crystal; symmetry; case; theory; computed direct band gap [eV]; experiment
calcium lead titanium oxide CaPbTi2O6; Pmm2; -; GW (G0W0@PBE); 4.620; -
4H-SiC; P63mc; +2.4% biaxial strain in the (0001) plane; GW (G0W0@PBE); 4.175; unstrained SiC (cubic, F-43m): smallest direct gap 6.0 eV (300 K)
cadmium zinc sulfide Cd3ZnS4; P-43m; -; B3LYP; 2.534; -
GeSi2O6; C222; +0.75% biaxial strain in the (001) plane; PBE+D3(BJ); 4.539; -
SnSSe; C2/m; -0.75% uniaxial strain along [010]; PBE+D3(BJ); 1.020; -
gallium aluminum phosphide Ga2AlP3; I-4m2; at 2 GPa; GLLB-SC; 2.854; -
magnesium carbide MgC2; I4/mmm; -; HSE06@PBE; 4.766; -
cadmium sulfide CdS; P63mc; on the lattice of CdSe; B3LYP; 1.941; unstrained CdS (P63mc): band gap 2.58 eV (at 1.3 K)
LiO3Cl; Pnma; -; r2SCAN meta-GGA; 5.355; -
NaLi3H4; Pmmm; -0.75% biaxial strain in the (100) plane; DFT-LDA; 3.171; -
SnSi2O6; C2/c; +0.5% biaxial strain in the (100) plane; HSE06@PBE; 5.196; -
barium yttrium niobium oxide Ba2YNbO6; Fm-3m; -; HSE06@PBE; 4.910; band gap 3.8 eV (powder, diffuse reflectance)
TiHfO4; Cmmm; on the lattice of SnHfO4; PBE0; 4.252; -
TiSiO4; P-6m2; -; HSE06 hybrid DFT; 5.643; -
Sn3GeO8; C2/m; -1.5% uniaxial strain along [100]; HSE06@PBE; 2.329; -
Ga4PAs3; Cm; -; GW (G0W0@PBE); 1.230; Ga4PAs3 (alloy, F-43m): band gap 1.72 eV (film, photoluminescence)
Pt3S3Te2Se; -; ultrathin sheet, -1% biaxial strain in its plane; HSE06 hybrid DFT; 1.738; -
tantalum oxide Ta2O5; Cm; -; HSE06@PBE; 4.991; Ta2O5 (Amm2): band gap 4.0 eV (powder, diffuse reflectance)
NaBiS2; R-3m; -; PBE+D3; 1.638; NaBiS2 (alloy, Fm-3m): band gap 1.4 eV (nanostructure, optical absorption)
barium zinc antimonide Ba2ZnSb2; Ibam; -; mBJ; 0.953; -
HfPtS2Se2; P2/m; -; HSEsol; 1.398; -
tin zinc telluride SnZnTe2; R3m; -; HSE06@PBE; 0.673; -
gallium nitride GaN; P63/mmc; at 1.5 GPa; HSE06 hybrid DFT; 2.871; GaN (P63mc) at ambient pressure: band gap 3.4 eV (bulk)
strontium gallium tantalum oxide Sr2GaTaO6; Fm-3m; +3% biaxial strain in the (110) plane, other dimensions held; GLLB-SC; 6.348; -